Computed values

Compound  Symmetry  System  Method  Volume [Å³/atom]  experiment
Ni3AgCu2  P3m1  -  EAM (force field)  12.5  -
pyrite-type silica  Pa-3, no. 205  -  r2SCAN-L  7.4  SiO2 (P3221): volume 12.56 Å³/atom (298 K, diffraction)
AuAgS  Ima2, no. 46  -  vdW-DF-cx  21.5  -
AlSc3Zn2O8  R-3m, no. 166  -  DFT (PBEsol)  11.2  -
SnPb2STe2  I4/mmm, no. 139  -  PET-MAD-S 1.6 (machine-learned potential)  32.0  -
InSc2Se  R-3m, no. 166  under uniaxial strain of -3% in the [11-20] direction  r2SCAN meta-GGA  22.2  -
TiHfCa3O7  I4mm, no. 107  under 12 GPa  DFT (PBEsol)  12.0  -
ZrNb3O6  R-3  -  r2SCAN meta-GGA  14.1  -
α-molybdenum diboride  -  (11-20) plane strained biaxially by +3%  r2SCAN meta-GGA  9.1  unstrained MoB2 (P6/mmm): volume 8.14 Å³/atom (diffraction)
GeC (germanium carbide)  P3m1, no. 156  under 4 GPa  GFN1-xTB (tight binding)  12.1  -
Rb2Ge2Se5  P21/c, no. 14  -  HSE06 hybrid DFT  36.5  -
kyanite (Al2SiO5)  P-1, no. 2  under uniaxial strain of -2.4% in the [100] direction  DFT (PBEsol)  9.1  unstrained Al2SiO5 (P-1): volume 9.19 Å³/atom (diffraction)